First-principles data

| formula | space group | system | method | volume [Å³/atom] | experiment |
|---|---|---|---|---|---|
| Cd2SSe | R-3m | - | SevenNet-0 (machine-learned potential) | 22 | - |
| Fe3Ni2 | No. 123 | - | MACE-MPA-0 (machine-learned potential) | 12 | - |
| CuLa2N3 | No. 71 | - | MACE-MPA-0 (machine-learned potential) | 15 | - |
| Hf3MoN3 | No. 160 | under an applied pressure of 6 GPa | r2SCAN | 12 | - |
| PtSe4Sn | No. 74 | - | PET-OMat-S (machine-learned potential) | 26 | - |
| BiNi3Pd6Sn2 | No. 156 | - | PBEsol | 15 | - |
| Mn2V | No. 227 | - | PBEsol | 11 | - |
| Hg2SSe5Zn4 | No. 8 | - | r2SCAN | 24 | - |
| CoV3Ge2 | P3m1 | - | PET-OMat-S (machine-learned potential) | 13 | - |
| Zr2GeC MAX phase | P63/mmc | +1.5% biaxial strain in the (0001) plane | PET-OMAD-S (machine-learned potential) | 16 | - |
| ordered GaSb0.25As0.75 | No. 36 | - | GFN1-xTB (tight binding) | 25 | - |
| α-zinc pyrovanadate | - | - | r2SCAN | 13 | Zn2V2O7 (C2/m): volume = 12.71 Å³/atom (diffraction) |
| Cu8Ga | No. 139 | -1% uniaxial strain parallel to [001] | PET-OMat-S (machine-learned potential) | 12 | - |
| CdCl6CsLa | No. 149 | - | HSE06 | 38 | - |
| CoTa | No. 62 | - | PET-OMat-S (machine-learned potential) | 14 | - |
| C12Cl8N4S2 | No. 12 | under an applied pressure of 3 GPa | HSE06+D3 | 15 | - |
| ordered Mo0.75W0.25Se2 | No. 160 | - | HSE06+D3 | 20 | - |
| MoS8TiW2 | No. 156 | +1.6% biaxial strain parallel to (0001) | r2SCAN+rVV10 | 19 | - |
| BiCu3Se4 | No. 215 | - | MACE-MPA-0 (machine-learned potential) | 24 | - |
| HgPb4S5 | No. 79 | - | PBEsol | 25 | - |
| RbTlRuF6 | F-43m | - | SevenNet-l3i5 (machine-learned potential) | 19 | - |
| Cd3S2Se | No. 186 | under an applied pressure of 2 GPa | TM | 25 | - |
| CuPS3 | No. 136 | under an applied pressure of 3 GPa | HSE06 | 20 | - |
| CS8Si3 | No. 5 | - | SevenNet-0+D3(BJ) (machine-learned potential) | 24 | - |
| Sc5AgSe8 | I-4 | - | r2SCAN | 24 | - |
| AlBi3Cd3Ga2Te3 | No. 9 | - | PBEsol | 33 | - |
| Co2Si2Zr | No. 139 | -2% uniaxial strain parallel to [100] | mBEEF | 13 | - |
| common salt | No. 160 | +1.5% biaxial strain parallel to (11-20) | r2SCAN | 29 | unstrained NaCl (Fm-3m): volume = 22.43 Å³/atom (298 K, diffraction) |
| C3ClN | No. 11 | under an applied pressure of 1.5 GPa | HSE06+D3 | 16 | - |
| Al10AsIn2P7Sb4 | No. 8 | - | r2SCAN | 24 | - |
| Cd3Zn5S4Se4 | P3m1 | at 4 GPa | PBEsol | 22 | - |
| silicon(IV) selenide | No. 182 | - | MACE-MPA-0 (machine-learned potential) | 35 | SiSe2 (Ibam): volume = 28.25 Å³/atom (diffraction) |